formula & symmetry & case & measured & method & remark & result \\
\hline
trigonal InGaAlN3 & #156 & (11-20) face, 9.9 Å slab & - & PBE & - & electron affinity 4.4 eV \\
zabuyelite (Li2CO3) & C2/c & (001) surface, 8.7 Å film & bulk Li2CO3 (C2/c): optical gap = 7.5 eV (roughly, between 7.1 and 7.6 eV by the onset's assumed shape, at 295 K, by reflection electron energy loss spectroscopy) & PBE0@PBE & - & theoretical minimum direct energy gap 7.582 eV \\
monoclinic Sn2Ge2C & #8 & - & - & PBE & doubtful & density of states within about 0.2 eV of the Fermi energy 0.101 states/eV per atom \\
orthorhombic TaNbAsP & #44 & - & - & PBE & - & density of states within about 0.4 eV of the Fermi energy 0.220 states/eV per atom \\
orthorhombic Mo2Re & #69 & - & - & PBEsol & - & formation energy per atom 0.1 eV atom⁻¹ \\
η-AuSn4 & Ccce & (110) surface, 5.7 Å film & - & r²SCAN & - & work function φ 4.4 eV \\
trigonal MgGeN2 & #156 & (11-20) face, 6.5 Å slab & - & PBE & - & electron affinity 4.0 eV \\
monoclinic Cs2SnPbCl3Br3 & #6 & - & - & PBE & - & theoretical density 4.048 g/cm3; average nearest-neighbor distance ⟨dNN⟩ 3.021 Å; cell length a 7.978 Å; b 6.037 Å; length of lattice vector c 7.989 Å; β angle of the conventional unit cell 91.55 degrees \\
face-centered cubic Cu & - & - & volume = 11.83 Å³/atom (diffraction) & LDA & - & cell volume per atom 11 Å^3/atom \\
S-phase MgCuAl2 & - & (001) face, 10.6 Å slab & - & PBEsol & - & average nearest-neighbor distance ⟨dNN⟩ 2.522 Å; height difference between the highest and lowest nuclei in the film 9.737 Å; shortest nearest-neighbor distance 2.463 Å \\
trigonal NbSiC2 & #156 & (11-20) face, 4.8 Å slab & - & PBEsol & doubtful: it includes the strain energy of another functional's geometry & E_surf 2.1 J m⁻² \\
tetragonal InAl2PAs2 & #119 & - & - & HSE06@PBE & - & theoretical minimum direct energy gap 2.020 eV \\
tetragonal ordered Hf0.5Ti0.5O2 & #119 & neutral missing Hf atom, supercell size: 30 atoms & - & PBEsol+U & - & total spin magnetic moment of the cell 4 Bohr magnetons; maximum local spin moment 0.978 Bohr magnetons \\
orthorhombic CoNiF4 & #65 & - & - & PBE & - & cell volume per atom 12 Å^3/atom \\
tetragonal Sr2ZrTiO6 & #87 & (100) face, 5.7 Å slab & - & PBE & - & E_vac − E_VBM 5.4 eV \\
orthorhombic Ni2Si & #62 & (001) face, 10.5 Å slab & - & PBEsol & - & density of states within about 0.2 eV of the Fermi energy 0.439 states/eV per atom \\